Relaxed structures from a DFT study of interstitial Au in ZrO2 (Pca21)

They can include metastable forms and reference structures, such as a clean host or a free molecule. Learned potentials proposed many of the starting structures, and made any amorphous part.

A periodic cell (AuO64Zr32, charge -5, atomic moments summing to 1.5 μB), relaxed in r2SCAN with forces of up to 0.37 eV/Å left:
97
Lattice="10.5722 0 0 5.2861 -10.1442 0 5.2861 0 -10.1948" pbc="T T T"
Zr 10.869 -8.956 -10.118
Zr 8.07 -1.05 -10.107
Au 13.588 -8.323 -9.471
O 9.686 -0.181 -9.117
O 11.954 -5.275 -9.022
O 17.254 -5.262 -9
O 14.562 -4.927 -8.97
O 9.306 -4.835 -8.969
O 19.942 -9.948 -8.944
O 12.124 -0.16 -8.917
O 6.588 -0.406 -8.711
O 11.274 -2.921 -8.399
O 13.889 -2.227 -8.367
O 11.087 -7.964 -8.279
O 16.522 -8.014 -8.283
O 8.546 -7.173 -8.337
O 5.918 -2.972 -8.297
O 8.598 -2.242 -8.317
Zr 18.384 -8.948 -7.68
Zr 10.386 -6.182 -7.719
Zr 13.038 -3.972 -7.692
Zr 7.695 -3.93 -7.683
Zr 15.413 -6.406 -7.639
Zr 10.44 -1.258 -7.636
Zr 5.055 -1.218 -7.619
Zr 12.647 -8.878 -7.166
O 13.451 -6.916 -7.138
O 9.107 -9.987 -6.386
O 14.38 -9.99 -6.437
O 6.466 -5.338 -6.449
O 11.723 -5.195 -6.401
O 9.124 -4.87 -6.434
O 14.463 -4.774 -6.351
O 11.798 -0.244 -6.405
O 6.403 -0.332 -6.158
O 9.915 -7.203 -5.903
O 12.46 -2.881 -5.878
O 7.261 -8.039 -5.846
O 7.23 -2.97 -5.777
O 4.553 -2.242 -5.786
O 9.835 -2.201 -5.792
O 15.298 -7.223 -5.623
Zr 16.006 -9.035 -5.18
Zr 8.069 -6.285 -5.226
O 12.601 -8.181 -5.141
Zr 13.443 -6.29 -5.089
Zr 5.443 -3.973 -5.121
Zr 10.716 -3.89 -5.112
Zr 8.048 -1.213 -5.082
Zr 13.382 -1.242 -5.138
Zr 10.636 -8.875 -4.947
O 9.319 -10.084 -3.858
O 14.619 -9.983 -3.869
O 6.723 -5.366 -3.867
O 11.997 -5.268 -3.875
O 9.287 -4.878 -3.919
O 11.968 -0.268 -3.862
O 14.669 -4.943 -3.817
O 6.683 -0.266 -3.725
O 8.768 -7.446 -3.585
O 16.514 -8.088 -3.431
O 5.993 -2.911 -3.307
O 11.263 -2.908 -3.274
O 3.339 -2.252 -3.314
O 8.654 -2.181 -3.258
O 13.966 -7.22 -3.082
O 11.217 -8.015 -3.042
Zr 7.749 -8.974 -2.662
Zr 13.041 -8.96 -2.603
Zr 10.354 -6.202 -2.602
Zr 7.749 -3.918 -2.626
Zr 13.077 -3.928 -2.559
Zr 5.117 -1.199 -2.551
Zr 5.252 -6.434 -2.461
Zr 10.408 -1.179 -2.539
O 9.173 -9.885 -1.372
O 7.024 -7.522 -1.374
O 6.42 -5.046 -1.358
O 14.444 -9.926 -1.334
O 11.855 -5.269 -1.328
O 3.873 -4.885 -1.287
O 9.349 -4.535 -1.339
O 1.254 -0.161 -1.294
O 6.516 -0.21 -1.251
O 9.922 -7.105 -0.877
O 4.518 -2.194 -0.801
O 12.574 -7.979 -0.659
O 1.935 -2.852 -0.739
O 7.233 -2.839 -0.723
O 9.938 -2.067 -0.652
O 4.628 -7.221 -0.573
Zr 8.123 -5.971 -0.319
Zr 10.808 -8.9 -0.016
Zr 13.369 -6.228 -0.042
Zr 10.812 -3.855 -0.009
Zr 5.392 -3.821 -0.049
Zr 8.119 -1.142 -0.036

A periodic cell (AuO64Zr32, charge -4, atomic moments summing to 0.8 μB), relaxed in r2SCAN with forces of up to 0.40 eV/Å left:
97
Lattice="10.5722 0 0 5.2861 -10.1442 0 5.2861 0 -10.1948" pbc="T T T"
Zr 10.873 -8.948 -10.109
Zr 8.066 -1.074 -10.109
Au 13.608 -8.363 -9.477
O 9.686 -0.186 -9.129
O 19.95 -9.959 -8.953
O 11.958 -5.284 -8.995
O 17.245 -5.272 -8.997
O 14.554 -4.939 -8.982
O 9.313 -4.839 -8.961
O 12.13 -0.158 -8.919
O 6.595 -0.409 -8.718
O 11.28 -2.92 -8.411
O 13.895 -2.233 -8.38
O 11.086 -7.962 -8.266
O 16.534 -8.015 -8.273
O 8.55 -7.174 -8.33
O 5.913 -2.984 -8.336
O 8.6 -2.246 -8.316
Zr 18.394 -8.95 -7.675
Zr 10.377 -6.185 -7.691
Zr 13.039 -3.959 -7.672
Zr 7.694 -3.935 -7.686
Zr 15.441 -6.4 -7.63
Zr 10.445 -1.255 -7.64
Zr 5.063 -1.225 -7.631
Zr 12.661 -8.865 -7.171
O 13.471 -6.909 -7.147
O 9.125 -9.988 -6.395
O 14.394 -9.983 -6.449
O 6.473 -5.333 -6.437
O 11.729 -5.196 -6.386
O 9.122 -4.869 -6.423
O 14.473 -4.764 -6.354
O 11.808 -0.241 -6.406
O 6.416 -0.328 -6.174
O 9.914 -7.202 -5.864
O 12.46 -2.874 -5.878
O 7.283 -8.042 -5.824
O 7.225 -2.958 -5.784
O 4.553 -2.233 -5.791
O 9.838 -2.197 -5.794
O 15.313 -7.212 -5.621
Zr 16.017 -9.027 -5.182
Zr 8.069 -6.275 -5.203
O 12.616 -8.177 -5.15
Zr 13.458 -6.286 -5.094
Zr 5.44 -3.963 -5.121
Zr 10.717 -3.882 -5.109
Zr 8.054 -1.195 -5.109
Zr 13.384 -1.229 -5.142
Zr 10.664 -8.903 -4.981
O 9.304 -10.041 -3.86
O 14.625 -9.978 -3.877
O 12.012 -5.275 -3.862
O 9.305 -4.88 -3.901
O 11.97 -0.259 -3.858
O 6.739 -5.326 -3.846
O 14.675 -4.935 -3.814
O 6.68 -0.265 -3.736
O 8.736 -7.36 -3.496
O 16.521 -8.074 -3.427
O 5.974 -2.89 -3.303
O 11.258 -2.911 -3.271
O 3.331 -2.234 -3.314
O 8.644 -2.16 -3.268
O 11.219 -8.025 -3.062
O 13.967 -7.223 -3.084
Zr 7.747 -8.958 -2.66
Zr 7.72 -3.833 -2.651
Zr 13.054 -8.966 -2.607
Zr 10.419 -6.223 -2.63
Zr 13.084 -3.911 -2.552
Zr 10.422 -1.164 -2.551
Zr 5.247 -6.426 -2.456
Zr 5.099 -1.17 -2.549
O 9.158 -9.895 -1.371
O 7.014 -7.5 -1.357
O 6.453 -5.058 -1.353
O 9.207 -4.727 -1.407
O 14.441 -9.949 -1.338
O 11.82 -5.258 -1.326
O 3.868 -4.893 -1.283
O 1.241 -0.157 -1.286
O 6.512 -0.209 -1.254
O 9.907 -7.119 -0.89
O 4.512 -2.209 -0.81
O 12.576 -7.971 -0.673
O 1.918 -2.869 -0.73
O 7.228 -2.841 -0.743
O 9.901 -2.143 -0.704
O 4.623 -7.222 -0.571
Zr 8.076 -6.015 -0.216
Zr 5.391 -3.825 -0.052
Zr 10.828 -8.898 -0.008
Zr 13.37 -6.229 -0.029
Zr 10.774 -3.879 -0.026
Zr 8.113 -1.142 -0.039

A periodic cell (AuO64Zr32, charge -4, atomic moments summing to 0.7 μB), relaxed in r2SCAN with forces of up to 0.33 eV/Å left:
97
Lattice="10.5722 0 0 5.2861 -10.1442 0 5.2861 0 -10.1948" pbc="T T T"
Zr 10.722 -3.912 -10.17
Zr 13.306 -1.2 -10.133
Zr 8.049 -1.139 -10.139
Zr 18.897 -6.415 -10.048
O 10.243 -6.957 -9.556
O 6.382 -0.575 -9.124
O 17.341 -5.253 -9.001
O 14.642 -4.672 -8.979
O 14.61 -9.943 -8.908
O 19.709 -9.841 -8.92
O 12.025 -5.143 -8.945
O 9.301 -4.742 -8.854
O 11.879 -0.193 -8.891
O 16.32 -7.895 -8.41
O 13.949 -6.882 -8.424
O 11.316 -2.842 -8.363
O 8.615 -2.133 -8.325
O 13.902 -2.114 -8.302
O 5.978 -3.003 -8.218
O 8.358 -7.157 -7.991
Au 11.645 -8.553 -7.838
Zr 15.792 -6.012 -7.773
Zr 13.064 -3.857 -7.655
Zr 10.341 -6.273 -7.595
Zr 7.791 -3.854 -7.631
Zr 10.413 -1.175 -7.556
Zr 5.1 -1.109 -7.63
Zr 18.167 -9.017 -7.546
Zr 14.301 -8.576 -7.365
O 6.565 -5.309 -6.369
O 11.836 -5.296 -6.405
O 14.515 -4.874 -6.413
O 9.165 -9.978 -6.323
O 9.183 -4.912 -6.338
O 11.942 -0.46 -6.266
O 6.472 -0.492 -6.16
O 9.182 -0.043 -6.121
O 15.19 -7.302 -5.971
O 4.566 -2.271 -5.789
O 9.871 -2.325 -5.786
O 7.257 -8.077 -5.703
O 12.696 -8.046 -5.705
O 7.291 -3.015 -5.717
O 12.566 -3.001 -5.742
O 9.952 -7.224 -5.619
Zr 13.383 -6.22 -5.172
Zr 16.11 -9.112 -5.077
Zr 10.855 -9.029 -5.093
Zr 8.132 -6.325 -5.111
Zr 5.492 -3.912 -5.118
Zr 10.761 -3.95 -5.092
Zr 13.455 -1.257 -5.055
Zr 8.035 -1.272 -4.971
O 9.418 -9.992 -3.792
O 6.721 -5.297 -3.839
O 12.025 -5.304 -3.835
O 9.354 -4.901 -3.809
O 14.649 -4.874 -3.837
O 12.046 -0.245 -3.789
O 14.703 -9.979 -3.682
O 6.786 -0.171 -3.699
O 13.947 -7.253 -3.519
O 6.062 -7.944 -3.359
O 6.02 -2.869 -3.299
O 11.351 -7.973 -3.155
O 8.645 -7.262 -3.243
O 11.3 -2.933 -3.236
O 8.663 -2.256 -3.196
O 3.377 -2.224 -3.188
Zr 7.756 -8.962 -2.561
Zr 5.097 -6.314 -2.634
Zr 10.414 -6.281 -2.558
Zr 7.752 -3.94 -2.554
Zr 13.057 -3.941 -2.52
Zr 5.157 -1.193 -2.506
Zr 10.421 -1.232 -2.485
Zr 13.204 -8.846 -2.448
O 14.794 -7.722 -1.378
O 6.446 -5.261 -1.31
O 11.74 -5.223 -1.327
O 9.11 -4.904 -1.287
O 1.216 -0.137 -1.328
O 9.132 -9.951 -1.247
O 3.872 -5.001 -1.247
O 6.491 -0.189 -1.221
O 9.085 -0.002 -1.219
O 7.129 -7.886 -0.823
O 9.805 -7.276 -0.755
O 1.968 -2.862 -0.72
O 7.2 -2.901 -0.735
O 4.583 -2.203 -0.697
O 9.856 -2.233 -0.676
O 12.467 -7.965 -0.565
Zr 10.706 -8.965 -0.053
Zr 5.347 -8.952 -0.028
Zr 8.026 -6.227 -0.044
Zr 10.789 -3.867 -0.025

A periodic cell (AuO64Zr32, charge -5, atomic moments summing to 1.4 μB), relaxed in r2SCAN with forces of up to 0.22 eV/Å left:
97
Lattice="10.5722 0 0 5.2861 -10.1442 0 5.2861 0 -10.1948" pbc="T T T"
Zr 16.068 -8.967 -10.168
Zr 8.066 -1.128 -10.141
Zr 13.372 -1.111 -10.113
O 20.042 -10.04 -8.999
O 11.97 -5.256 -9.021
O 17.284 -5.228 -9.035
O 9.321 -4.814 -8.956
O 14.584 -4.769 -9.004
O 11.898 -0.282 -8.96
O 14.654 -9.891 -8.884
O 6.778 -0.096 -8.888
O 13.804 -7.196 -8.625
O 8.619 -7.212 -8.523
O 6.048 -2.739 -8.542
O 11.272 -7.92 -8.365
O 16.626 -7.934 -8.447
O 11.233 -2.913 -8.351
O 8.633 -2.156 -8.354
O 13.905 -2.178 -8.335
Zr 15.564 -6.287 -7.913
Zr 10.349 -6.224 -7.753
Zr 7.736 -3.88 -7.656
Zr 13.01 -3.899 -7.699
Zr 5.147 -1.127 -7.684
Zr 10.42 -1.142 -7.663
Zr 13.097 -8.786 -7.518
Zr 18.307 -8.488 -7.097
O 6.073 -4.717 -6.771
O 11.675 -5.248 -6.452
O 14.385 -10.098 -6.382
O 9.161 -10.001 -6.39
O 14.546 -7.657 -6.423
O 14.258 -4.928 -6.411
O 11.81 -0.156 -6.355
O 6.482 -0.144 -6.365
O 9.074 -4.917 -6.347
O 9.644 -7.472 -6.17
O 12.5 -2.873 -5.816
O 7.226 -2.839 -5.821
O 4.554 -2.176 -5.849
O 9.879 -2.208 -5.802
O 12.257 -7.887 -5.697
Au 16.503 -6.659 -5.514
Zr 10.647 -8.984 -5.082
Zr 13.482 -6.304 -5.1
Zr 10.731 -3.903 -5.139
Zr 5.386 -3.84 -5.083
Zr 8.056 -1.183 -5.124
Zr 13.371 -1.15 -5.132
Zr 16.052 -9.088 -4.962
O 7.696 -8.486 -4.799
Zr 8.418 -6.398 -4.809
O 11.998 -5.291 -3.891
O 9.352 -10.031 -3.766
O 14.535 -9.949 -3.814
O 6.838 -5.067 -3.817
O 9.406 -4.804 -3.777
O 14.553 -4.76 -3.806
O 11.879 -0.389 -3.783
O 6.664 -0.215 -3.837
O 3.345 -2.179 -3.282
O 8.628 -2.147 -3.286
O 11.179 -8.07 -3.169
O 13.867 -7.237 -3.233
O 11.239 -2.929 -3.236
O 5.993 -2.826 -3.224
O 5.835 -8.183 -2.944
O 8.514 -7.066 -2.751
Zr 5.137 -6.249 -2.66
Zr 7.718 -8.98 -2.587
Zr 13.014 -8.986 -2.569
Zr 13.03 -3.875 -2.606
Zr 10.467 -6.26 -2.534
Zr 7.81 -3.817 -2.528
Zr 5.108 -1.179 -2.511
Zr 10.37 -1.194 -2.528
O 14.42 -9.933 -1.281
O 6.514 -5.231 -1.346
O 11.852 -5.22 -1.336
O 3.905 -4.85 -1.318
O 9.221 -4.809 -1.306
O 6.527 -0.181 -1.286
O 9.138 -9.917 -1.245
O 1.226 -0.219 -1.249
O 12.521 -7.943 -0.79
O 1.968 -2.839 -0.768
O 9.835 -2.183 -0.751
O 7.237 -8.009 -0.682
O 4.615 -7.202 -0.718
O 7.223 -2.859 -0.676
O 4.582 -2.145 -0.68
O 9.988 -7.155 -0.574
Zr 8.085 -6.251 -0.196
Zr 13.397 -6.254 -0.079
Zr 10.777 -3.85 -0.058
Zr 5.469 -8.926 -0.015
Zr 5.449 -3.88 -0.045

A periodic cell (AuO64Zr32, charge +1), relaxed in r2SCAN with forces of up to 0.14 eV/Å left:
97
Lattice="10.5722 0 0 5.2861 -10.1442 0 5.2861 0 -10.1948" pbc="T T T"
Zr 10.658 -8.988 -10.174
Zr 8.094 -1.28 -10.191
Au 13.582 -8.664 -9.864
O 14.789 -10.075 -9
O 19.922 -9.972 -8.919
O 17.275 -5.272 -8.936
O 11.97 -5.245 -8.935
O 9.341 -4.891 -8.933
O 14.627 -4.868 -8.941
O 12.06 -0.186 -8.93
O 6.672 -0.31 -8.814
O 16.554 -7.972 -8.395
O 8.613 -7.257 -8.374
O 5.987 -2.929 -8.369
O 11.29 -2.885 -8.387
O 8.652 -2.243 -8.394
O 13.926 -2.208 -8.359
O 11.201 -7.985 -8.33
O 13.82 -7.116 -8.005
Zr 10.379 -6.248 -7.655
Zr 7.749 -3.918 -7.656
Zr 18.351 -8.966 -7.642
Zr 15.69 -6.279 -7.644
Zr 13.049 -3.897 -7.638
Zr 5.115 -1.215 -7.642
Zr 10.425 -1.232 -7.629
Zr 12.881 -8.926 -7.388
O 9.113 -9.983 -6.376
O 14.386 -9.985 -6.384
O 6.505 -5.284 -6.372
O 11.788 -5.279 -6.38
O 9.139 -4.898 -6.375
O 14.461 -4.842 -6.365
O 11.768 -0.205 -6.383
O 6.417 -0.168 -6.282
O 7.213 -7.985 -5.819
O 9.843 -7.27 -5.84
O 15.17 -7.253 -5.765
O 7.208 -2.888 -5.839
O 12.479 -2.91 -5.837
O 4.571 -2.207 -5.809
O 9.851 -2.213 -5.823
O 12.439 -7.958 -5.644
Zr 16.004 -8.98 -5.121
Zr 8.076 -6.273 -5.112
Zr 13.41 -6.224 -5.121
Zr 5.445 -3.91 -5.114
Zr 10.717 -3.92 -5.101
Zr 8.074 -1.215 -5.084
Zr 13.369 -1.23 -5.13
Zr 10.637 -8.948 -5.022
O 9.303 -10.007 -3.852
O 14.637 -9.976 -3.831
O 6.702 -5.298 -3.826
O 11.99 -5.292 -3.837
O 9.332 -4.912 -3.831
O 14.64 -4.911 -3.827
O 6.694 -0.212 -3.81
O 11.976 -0.235 -3.843
O 5.989 -7.992 -3.312
O 8.669 -7.325 -3.319
O 13.926 -7.267 -3.274
O 6.006 -2.91 -3.295
O 11.273 -2.91 -3.277
O 3.357 -2.23 -3.305
O 8.647 -2.187 -3.272
O 11.246 -8.021 -3.169
Zr 7.744 -9.013 -2.651
Zr 13.086 -8.989 -2.596
Zr 5.127 -6.294 -2.558
Zr 10.417 -6.272 -2.552
Zr 7.747 -3.881 -2.603
Zr 13.058 -3.922 -2.586
Zr 5.127 -1.208 -2.584
Zr 10.427 -1.198 -2.55
O 9.2 -10.043 -1.39
O 14.451 -9.964 -1.28
O 11.812 -5.274 -1.289
O 6.5 -5.203 -1.302
O 3.87 -4.896 -1.289
O 9.174 -4.813 -1.315
O 6.575 -0.257 -1.293
O 1.222 -0.138 -1.263
O 7.076 -7.699 -0.924
O 1.932 -2.905 -0.761
O 4.572 -2.221 -0.762
O 12.584 -7.974 -0.744
O 4.569 -7.27 -0.717
O 9.922 -7.167 -0.684
O 7.243 -2.916 -0.716
O 9.902 -2.177 -0.711
Zr 10.941 -8.979 -0.059
Zr 13.386 -6.236 -0.013
Zr 8.073 -6.003 -0.045
Zr 5.425 -3.877 -0.019
Zr 10.757 -3.897 -0.012
Zr 8.113 -1.221 -0.011

A periodic cell (AuO128Zr64, charge -5, atomic moments summing to 1.5 μB), relaxed in r2SCAN:
193
Lattice="0 10.1442 10.1948 0 10.1442 -10.1948 -10.5722 10.1442 0" pbc="T T T"
O -1.272 10.361 -8.92
O -3.878 15.044 -8.938
O -6.506 15.429 -8.947
O -9.307 19.878 -8.742
O -2.009 13.109 -8.279
O -7.244 18.079 -8.285
Zr -2.799 11.33 -7.656
Zr -5.441 14.046 -7.707
Zr -0.24 8.93 -7.607
Zr -8.106 16.406 -7.641
O -4.061 15.03 -6.402
O -6.69 15.394 -6.415
O -1.463 10.306 -6.345
O -9.417 19.948 -6.163
O -5.959 13.028 -5.912
O -3.361 17.426 -5.854
O -0.749 7.895 -5.765
O -3.315 12.326 -5.809
O -6 18.088 -5.77
O -0.649 13.093 -5.735
O -8.604 17.333 -5.74
Zr -7.766 14.016 -5.167
Zr -2.504 8.935 -5.078
Zr -5.132 11.356 -5.103
Zr -2.464 14.029 -5.108
Zr -10.414 16.349 -5.076
Zr -5.116 16.386 -5.124
Zr -7.77 19.083 -5.058
O -8.527 22.244 -5.096
Zr -10.465 21.487 -4.951
O -6.473 10.285 -3.88
O -3.845 15.069 -3.874
O -6.537 15.433 -3.896
O -1.188 5.214 -3.799
O -3.866 9.954 -3.814
O -1.277 10.283 -3.779
O -9.126 14.96 -3.832
O -1.229 15.419 -3.814
O -3.854 20.081 -3.804
O -6.502 20.48 -3.805
O -9.158 25.165 -3.796
O -9.182 20.029 -3.717
O -7.129 12.919 -3.515
O -4.526 12.357 -3.329
O -1.926 13.036 -3.265
O -9.866 17.393 -3.274
O -4.566 17.414 -3.282
O -1.915 18.111 -3.277
O -1.931 7.927 -3.243
O -7.199 18.128 -3.22
O -7.242 23.262 -3.063
O -9.985 22.402 -2.996
Zr -8.088 11.346 -2.637
Zr -2.819 11.329 -2.558
Zr -5.465 14.078 -2.632
Zr -8.098 16.381 -2.6
Zr -2.796 16.409 -2.57
Zr -8.112 21.492 -2.583
Zr -2.779 6.219 -2.547
Zr -0.147 8.947 -2.535
Zr -5.459 8.966 -2.544
Zr -0.155 14.07 -2.521
Zr -5.444 19.101 -2.52
Zr -0.041 3.73 -2.434
O -6.692 10.388 -1.367
O -4.046 9.958 -1.264
O -1.411 10.365 -1.261
O -8.89 12.754 -1.331
O -3.978 15.035 -1.324
O -9.432 15.239 -1.324
O -1.375 15.46 -1.28
O -6.506 15.727 -1.323
O -4.034 20.11 -1.267
O -6.7 20.527 -1.287
O -9.327 25.186 -1.253
O -1.441 5.247 -1.239
O -9.336 20.096 -1.242
O -5.935 13.13 -0.946
O -6.036 7.928 -0.792
O -3.335 7.273 -0.713
O -0.692 7.992 -0.7
O -3.304 12.362 -0.719
O -0.679 13.096 -0.661
O -8.606 17.433 -0.683
O -3.33 17.429 -0.744
O -0.695 18.126 -0.705
O -8.587 22.455 -0.653
O -3.319 22.459 -0.689
O -8.645 27.586 -0.695
O -0.717 2.888 -0.595
O -5.915 18.218 -0.625
O -5.928 23.221 -0.65
Zr -7.726 14.302 -0.285
Zr -2.487 3.882 0.011
Zr -5.135 6.286 -0.045
Zr -2.476 8.997 -0.002
Zr -2.465 14.097 -0.029
Zr -10.441 16.439 0.018
Zr -5.056 16.409 0.006
Zr -7.741 19.114 -0.01
Zr -2.459 19.14 -0.005
Zr -10.389 21.492 -0.033
Zr -5.114 21.472 -0.016
Zr -7.745 24.186 -0.025
Zr -10.37 26.588 0.018
Zr -7.767 9.091 0.097
Zr -10.259 11.345 0.109
Zr -5.029 11.423 0.053
Au -7.521 11.962 0.746
O -6.15 9.974 1.099
O -9.179 15.02 1.228
O -3.855 15.052 1.226
O -1.25 5.301 1.29
O -3.693 10.035 1.307
O -1.145 10.339 1.276
O -6.556 15.371 1.255
O -1.227 15.409 1.269
O -9.128 20.095 1.271
O -3.876 20.089 1.28
O -6.495 20.492 1.271
O -9.138 25.149 1.268
O -4.562 7.267 1.795
O -1.918 7.953 1.821
O -1.948 13.051 1.806
O -9.856 17.394 1.85
O -1.96 18.079 1.815
O -9.87 22.468 1.819
O -4.578 22.465 1.821
O -7.219 23.192 1.814
O -4.577 17.399 1.864
O -7.229 18.097 1.869
O -9.925 27.452 1.917
O -10.037 12.331 1.962
O -4.571 12.316 1.97
Zr -2.807 6.253 2.522
Zr -0.141 8.956 2.522
Zr -0.16 14.034 2.509
Zr -8.091 16.349 2.54
Zr -2.828 16.345 2.545
Zr -5.45 19.106 2.541
Zr -8.076 21.474 2.5
Zr -0.176 3.951 2.561
Zr -5.391 8.926 2.605
Zr -2.744 11.372 2.589
Zr -5.698 13.918 2.623
Zr -8.443 11.404 3.046
O -7.634 13.358 3.109
O -1.44 5.292 3.839
O -6.709 10.334 3.816
O -1.406 10.289 3.809
O -4.054 14.981 3.793
O -1.418 15.38 3.826
O -9.327 20.072 3.79
O -4.08 20.114 3.828
O -6.711 20.492 3.795
O -9.368 25.138 3.818
O -4.037 9.949 3.851
O -9.392 15.093 3.853
O -6.647 15.549 3.862
O -0.737 12.982 4.287
O -8.637 22.469 4.28
O -0.703 7.957 4.376
O -8.634 17.411 4.392
O -3.35 17.381 4.373
O -5.949 18.137 4.396
O -3.278 12.268 4.489
O -5.811 13.127 4.72
Zr -10.403 21.446 5.005
Zr -2.468 8.959 5.097
Zr -5.099 11.305 5.142
Zr -7.721 14.029 5.13
Zr -2.456 14.026 5.11
Zr -10.404 16.424 5.122
Zr -5.103 16.38 5.077
Zr -7.733 19.095 5.061
O -1.208 10.33 6.347
O -9.141 20.074 6.345
O -3.848 15.011 6.368
O -6.506 15.417 6.38
O -9.892 22.454 6.687
O -4.561 17.394 6.934
O -7.222 18.091 6.892
O -4.576 12.277 7.037
O -1.905 13.025 6.991
O -9.869 17.408 6.959
Zr -5.439 14.026 7.634
Zr -0.138 9.002 7.657
Zr -2.774 11.316 7.651
Zr -8.081 16.434 7.675
O -1.403 10.322 8.901
O -4.066 15.036 8.913
O -6.69 15.416 8.913
O -9.327 20.138 8.924

A periodic cell (AuO128Zr64, charge -4, atomic moments summing to 0.7 μB), relaxed in r2SCAN:
193
Lattice="0 10.1442 10.1948 0 10.1442 -10.1948 -10.5722 10.1442 0" pbc="T T T"
O -1.265 10.353 -8.931
O -3.868 15.036 -8.94
O -6.494 15.42 -8.948
O -9.301 19.872 -8.756
O -2.003 13.104 -8.29
O -7.235 18.073 -8.295
Zr -2.787 11.321 -7.67
Zr -5.431 14.039 -7.703
Zr -0.233 8.925 -7.619
Zr -8.095 16.401 -7.645
O -1.455 10.302 -6.354
O -4.055 15.029 -6.402
O -6.685 15.39 -6.414
O -9.413 19.954 -6.176
O -5.953 13.027 -5.891
O -3.354 17.424 -5.859
O -0.742 7.891 -5.777
O -3.308 12.321 -5.826
O -5.995 18.089 -5.78
O -0.645 13.09 -5.745
O -8.599 17.335 -5.743
Zr -7.756 14.02 -5.161
Zr -2.496 8.924 -5.093
Zr -5.112 11.332 -5.139
Zr -2.457 14.022 -5.114
Zr -10.414 16.346 -5.091
Zr -5.108 16.39 -5.132
Zr -7.766 19.1 -5.09
O -8.523 22.248 -5.107
Zr -10.46 21.486 -4.957
O -6.475 10.316 -3.889
O -3.83 15.059 -3.87
O -6.504 15.424 -3.89
O -1.172 5.205 -3.809
O -3.864 9.949 -3.832
O -1.274 10.28 -3.788
O -9.096 14.993 -3.825
O -1.219 15.415 -3.818
O -3.842 20.077 -3.813
O -6.493 20.479 -3.823
O -9.146 25.163 -3.801
O -9.175 20.027 -3.726
O -7.135 12.981 -3.453
O -1.925 7.924 -3.256
O -4.515 12.348 -3.347
O -1.919 13.026 -3.274
O -9.875 17.399 -3.278
O -4.568 17.41 -3.287
O -1.911 18.106 -3.287
O -7.204 18.14 -3.243
O -7.232 23.257 -3.076
O -9.976 22.397 -3.001
Zr -5.414 14.044 -2.659
Zr -2.771 6.219 -2.553
Zr -5.456 8.965 -2.556
Zr -8.076 11.345 -2.641
Zr -2.806 11.313 -2.569
Zr -8.108 16.448 -2.635
Zr -2.789 16.415 -2.573
Zr -8.105 21.491 -2.591
Zr -0.146 8.959 -2.54
Zr -0.15 14.065 -2.525
Zr -5.427 19.114 -2.545
Zr -0.035 3.729 -2.438
O -6.697 10.366 -1.379
O -6.64 15.539 -1.384
O -4.038 9.954 -1.277
O -1.404 10.361 -1.267
O -8.885 12.766 -1.328
O -4.026 15.045 -1.333
O -9.388 15.219 -1.329
O -1.391 15.444 -1.286
O -4.042 20.093 -1.272
O -6.692 20.502 -1.297
O -9.325 25.185 -1.258
O -1.419 5.245 -1.249
O -9.331 20.096 -1.246
O -5.943 13.105 -0.954
O -6.027 7.914 -0.808
O -3.324 7.264 -0.721
O -0.686 7.984 -0.711
O -3.299 12.372 -0.749
O -0.67 13.094 -0.664
O -8.609 17.438 -0.726
O -3.34 17.411 -0.743
O -5.947 18.139 -0.692
O -0.695 18.11 -0.72
O -8.574 22.449 -0.658
O -3.31 22.447 -0.689
O -5.922 23.213 -0.662
O -8.642 27.584 -0.709
O -0.712 2.88 -0.608
Zr -7.77 14.252 -0.201
Zr -5.126 6.276 -0.051
Zr -2.478 3.877 0.003
Zr -2.467 8.986 -0.006
Zr -4.995 11.418 0.048
Zr -2.462 14.09 -0.03
Zr -10.431 16.436 -0.004
Zr -5.088 16.389 -0.025
Zr -7.743 19.117 -0.022
Zr -2.458 19.124 -0.013
Zr -10.381 21.495 -0.034
Zr -5.106 21.472 -0.021
Zr -7.736 24.182 -0.029
Zr -10.365 26.581 0.014
Zr -7.759 9.07 0.084
Zr -10.253 11.337 0.107
Au -7.492 11.915 0.742
O -6.135 9.965 1.076
O -9.162 15.006 1.231
O -3.863 15.042 1.209
O -6.556 15.351 1.228
O -1.233 5.296 1.281
O -3.675 10.037 1.298
O -1.127 10.331 1.271
O -1.225 15.406 1.259
O -9.113 20.09 1.265
O -3.868 20.079 1.268
O -6.482 20.47 1.253
O -9.128 25.143 1.266
O -4.55 7.267 1.785
O -1.907 7.949 1.815
O -1.935 13.046 1.79
O -9.842 17.387 1.823
O -4.585 17.38 1.812
O -7.217 18.081 1.841
O -1.956 18.073 1.806
O -9.857 22.463 1.821
O -4.576 22.454 1.821
O -7.204 23.183 1.809
O -9.916 27.446 1.909
O -10.031 12.333 1.954
O -4.548 12.313 1.962
Zr -2.798 6.25 2.516
Zr -0.127 8.948 2.515
Zr -0.151 14.033 2.502
Zr -2.829 16.337 2.524
Zr -8.082 16.357 2.55
Zr -5.437 19.09 2.526
Zr -8.063 21.472 2.495
Zr -0.182 3.946 2.566
Zr -5.38 8.923 2.595
Zr -2.723 11.367 2.586
Zr -5.671 13.912 2.623
Zr -8.441 11.418 3.043
O -7.619 13.363 3.099
O -1.438 5.285 3.834
O -4.025 9.947 3.841
O -6.701 10.337 3.794
O -1.39 10.283 3.803
O -4.042 14.977 3.783
O -9.386 15.094 3.848
O -1.411 15.38 3.814
O -6.631 15.552 3.849
O -9.314 20.071 3.784
O -4.064 20.101 3.808
O -6.692 20.484 3.778
O -9.359 25.13 3.82
O -0.726 12.976 4.273
O -3.353 17.383 4.34
O -8.609 22.462 4.288
O -0.694 7.948 4.364
O -8.627 17.416 4.372
O -5.942 18.136 4.383
O -3.264 12.264 4.482
O -5.798 13.128 4.711
Zr -10.389 21.446 4.999
Zr -2.455 8.956 5.085
Zr -5.085 11.307 5.13
Zr -7.711 14.03 5.122
Zr -2.444 14.024 5.102
Zr -10.399 16.419 5.122
Zr -5.092 16.379 5.071
Zr -7.725 19.098 5.053
O -1.193 10.328 6.341
O -9.128 20.08 6.343
O -3.836 15.011 6.359
O -6.497 15.415 6.372
O -9.868 22.47 6.674
O -9.857 17.41 6.946
O -4.55 17.395 6.92
O -7.213 18.093 6.876
O -4.566 12.271 7.031
O -1.894 13.018 6.983
Zr -2.763 11.315 7.647
Zr -5.431 14.022 7.626
Zr -0.129 9 7.651
Zr -8.071 16.43 7.666
O -1.406 10.306 8.894
O -4.053 15.028 8.907
O -6.683 15.408 8.908
O -9.323 20.148 8.915
